First-principles data

Compound  Space group  Method  Volume [Å³/atom]  experimental value
chalcopyrite InAgSe2  I-42d  MN15  27.6  volume = 27.27 Å³/atom (diffraction)
Sr2SnBiO6  Fm-3m  GGA-PBEsol  14.7  -